[r2SCAN+rVV10] hexagonal Fe2P: volume = 10.9 Å³ per atom [experimental value: volume 10.77 Å³/atom (diffraction)]
[r2SCANh] RhSn2 in I4/mcm: volume = 19.4 Å³ per atom [experimental value: volume 19.25 Å³/atom (diffraction)]
[r²SCAN] Lu5In3 in P63/mcm: volume = 27.1 Å³ per atom
[vdW-DF-cx] C15 TaV2 in Fd-3m: volume = 14.6 Å³ per atom [experimental value: volume 15.29 Å³/atom (diffraction)]
[GGA-PBEsol] B1 LiH: volume = 7.9 Å³ per atom [experimental value: volume 8.16 Å³/atom (diffraction)]
[r2SCAN+rVV10] O3-LiVO2: volume = 8.7 Å³ per atom
[r2SCAN+D4] SrSeO4 in P21/c: volume = 14.4 Å³ per atom [experimental value: volume 14.52 Å³/atom (diffraction)]
[HSE] CeRu4P12 in Im-3: volume = 15.2 Å³ per atom
[r2SCAN+D3] Li2In2SiS6 in Cc: volume = 21.7 Å³ per atom [experimental value: volume 21.87 Å³/atom (296 K, diffraction)]
[r2SCAN+rVV10] CsVO3 in Pbcm: volume = 18.6 Å³ per atom [experimental value: volume 19.11 Å³/atom (diffraction)]
[HSEsol] α-quartz GeO2 in P3121: volume = 13.6 Å³ per atom [experimental value: volume 13.53 Å³/atom (diffraction)]
[PET-OMat (a learned potential that was trained on PBE), at its own relaxed structure and not DFT's] Na2SO3 in P-3: volume = 13.7 Å³ per atom [experimental value: volume 13.10 Å³/atom (diffraction)]
[HSEsol] monoclinic CuMnO2: volume = 11.2 Å³ per atom [experimental value: volume 11.38 Å³/atom (diffraction)]
[BEEF-vdW] nine-layer rhombohedral BaRuO3: volume = 14.4 Å³ per atom [experimental value: volume 13.78 Å³/atom (diffraction)]
[GGA-PBEsol] olivine-type Cd2GeO4 in Pnma: volume = 13.7 Å³ per atom [experimental value: volume 13.54 Å³/atom (diffraction)]
[PBE0] EuCdGeS4 in Ama2: volume = 24.6 Å³ per atom
[rVV10] spinel FeCr2O4: volume = 10.6 Å³ per atom [experimental value: volume 10.50 Å³/atom (diffraction)]
[r2SCAN, at 300 K with vibrations] CaTiSiO5 in C2/c: volume = 11.6 Å³ per atom [experimental value: volume 11.49 Å³/atom (diffraction)]
[HSE06+D3] gamma-Ag2WO4 (remark: D3 may have made this false): volume = 14.4 Å³ per atom
[optB86b-vdW] YCu2 in Imma: volume = 17.6 Å³ per atom [experimental value: volume 18.07 Å³/atom (diffraction)]
[rVV10] Bi2ZnB2O7 in Pba2: volume = 12.5 Å³ per atom [experimental value: volume 12.13 Å³/atom (293 K, diffraction)]
[B3LYP] WB4 in P63/mmc: volume = 8.4 Å³ per atom
[optB86b-vdW] CsTi3Bi5 in P6/mmm: volume = 30.1 Å³ per atom
[GGA-PBEsol] CdCl2-type NiCl2 in R-3m: volume = 20.4 Å³ per atom [experimental value: volume 20.31 Å³/atom (diffraction)]
[SCAN] CrOCl in Pmmn: volume = 16.2 Å³ per atom
[GGA-PBE] cubic In2O3: volume = 13.6 Å³ per atom [experimental value: volume 12.94 Å³/atom (diffraction)]
[optB88-vdW] Heusler Pd2ZrIn: volume = 18.1 Å³ per atom
[AM05] Ca3Cr2Si3O12 in Ia-3d: volume = 10.8 Å³ per atom [experimental value: volume 10.79 Å³/atom (diffraction)]
[vdW-DF-cx] brannerite-type MgV2O6: volume = 11.0 Å³ per atom [experimental value: volume 11.28 Å³/atom (diffraction)]
[optB86b-vdW] tetragonal Cr5Si3: volume = 11.6 Å³ per atom [experimental value: volume 12.18 Å³/atom (diffraction)]
[r2SCAN+D3] Tl2CdSnSe4 in I-42m: volume = 28.0 Å³ per atom
[GGA-PBEsol] spinel CuRh2S4: volume = 16.4 Å³ per atom [experimental value: volume 16.76 Å³/atom (diffraction)]